{"formula": "SrSiN2", "sg": "P21/c", "case": "(010) surface, 7.3 Å film", "xc": "PBE", "ionization energy [eV]": 3.53}
{"formula": "3C-GaP (110)", "case": "3.9 Å film", "measured": "ionisation energy 6.01 eV ((110) face)", "xc": "PBE", "ionization energy [eV]": 5.59}
{"formula": "In₆SSe₃Te₂", "case": "two-dimensional structure", "xc": "revPBE", "remark": "doubtful", "ionization energy [eV]": 5.64}
{"formula": "HfTiO4", "sg": "P21212", "case": "(010) surface, 7.6 Å film", "xc": "PBEsol", "ionization energy [eV]": 6.53}
{"formula": "Zn2SSe", "sg": "R3m", "case": "(11-20) surface, 7.9 Å film", "xc": "PBE", "ionization energy [eV]": 5.90}
{"formula": "CdO₂Zn (112̄0)", "sg": "R3m, #160", "case": "5.1 Å film", "xc": "PBE", "ionization energy [eV]": 5.68}
{"formula": "Na₂Te (111)", "sg": "Fm3̄m, #225", "case": "4.1 Å film", "xc": "LDA", "ionization energy [eV]": 4.36}
{"formula": "AlAs₃GaIn (112̄0)", "sg": "P3m1, #156", "case": "4.1 Å film", "xc": "PBEsol", "ionization energy [eV]": 5.35}